Compound & Symmetry & Case & Method & Remark & Calculated band gap [eV] & experiment \\
\hline
C2Hf4PSi & P-6m2, no. 187 & - & LDA & - & 0.00 & - \\
Li2MnSe4Sn & I-4, no. 82 & biaxially strained by +3% in the (001) plane & PBEsol+DMFT & - & 2.00 & unstrained Li2MnSe4Sn (orthorhombic): band gap = 2.03 eV \\
BiIn4P2Sb & P-4m2, no. 115 & - & HSE06 & - & 0.00 & - \\
GaAl2P2As & P3m1 & +1.5% biaxial strain in the (0001) plane & PBEsol+SOC & - & 1.31 & - \\
chalcopyrite As2GeMg & - & - & PBE0@PBE & - & 2.02 & - \\
Al5As4Bi3In2 & R3m, no. 160 & uniaxial strain ε = -0.8% along [1-100] & WC & - & 0.00 & - \\
Al2GaN3 & I4/mmm, no. 139 & - & LDA & - & 2.48 & Al2GaN3 (alloy, P63mc): band gap = 4.87 eV (film, optical transmittance and reflectance) \\
Al3As2BiGaSb & Cm, no. 8 & - & SCAN & - & 0.29 & - \\
Cu2GeSe3TeZn & Cm, no. 8 & - & HSE06 & doubtful & 0.65 & - \\
AlMg2Pd2 & Immm, no. 71 & - & r2SCAN-L & - & 0.00 & - \\
As3KMg4 & P4/mmm, no. 123 & - & r²SCAN & - & 1.38 & - \\
BaLaNb2O6 & P4/mmm, no. 123 & - & vdW-DF-cx & - & 0.00 & - \\
SrZrN2 & R-3m & +2.4% biaxial strain in the (0001) plane & HSE06 & - & 1.26 & - \\
wurtz-stannite Ag2CdS4Si & - & sheared by +2.4% between the [010] and [100] axes & HSE06 & - & 2.21 & unstrained Ag2CdS4Si (Pmn21): band gap = 2.56 eV (powder, diffuse reflectance) \\
Ga2MgSe4 & P-42m, no. 111 & - & evGW0@r2SCAN & - & 2.77 & Ga2MgSe4 (defect chalcopyrite-like, tetragonal, I-4): band gap = 2.96 eV (powder, 300 K, UV-Vis-NIR diffuse reflectance) \\
CoLu2MgO6 & R-3, no. 148 & - & HSE06 & - & 2.70 & - \\
Ni3Sn & I4/mmm, no. 139 & -3% biaxial strain in (110), no Poisson relaxation & WC & - & 0.00 & unstrained Ni3Sn (P63/mmc): band gap = 0 eV (metallic, no gap) \\
LaO3Sc & P-6m2, no. 187 & at the lattice parameters of LaYO3 & PBE0 & - & 3.63 & unstrained LaO3Sc (Pnma): band gap = 6.0 eV (onset of optical conductivity) \\
Ba2GaZn & P4/mmm, no. 123 & - & HSE06 & - & 0.00 & - \\
AgAu2In2Ni & C2, no. 5 & - & r²SCAN & - & 0.00 & - \\
GeSi2 & I4_1/amd, no. 141 & uniaxial [100] strain of +2%, laterally clamped & r²SCAN & - & 0.55 & - \\
BeS2Zn & R3m, no. 160 & biaxially strained by +1.6% in the (0001) plane & PBEsol & - & 2.83 & - \\
Ca3TaO4 & P2/c & - & HSE06 & doubtful: a missing or small moment may come from starting with too little spin, or none & 0.00 & - \\
Pt3Ta2 & I4/mmm, no. 139 & - & LDA & - & 0.00 & - \\
Mn3Pt2 & P4/mmm, no. 123 & uniaxial strain ε = -2% along [100] & r²SCAN & not the ground state & 0.00 & - \\
ordered HgS0.6Te0.4 & I-4m2, no. 119 & - & r2SCANh & - & 0.00 & - \\
Zr2TiSiO8 & C222 & - & r2SCAN0 & - & 5.23 & - \\
hexagonal CoGeMn & P6_3/mmc, no. 194 & - & r2SCAN+SOC & - & 0.00 & - \\
Ag2ScBO4 & I-4 & - & HSE06 & - & 2.38 & - \\
SrSbAs & P3m1 & on the lattice of BaSbAs & HSEsol & - & 0.00 & - \\
Sr4SeTe3 & Cmmm & on the lattice of Ca4SeTe3 & TPSSh & - & 1.90 & - \\
Mg2STe4Zn3 & R3m, no. 160 & biaxially strained by +1% in the (11-20) plane & PBEsol & - & 1.06 & - \\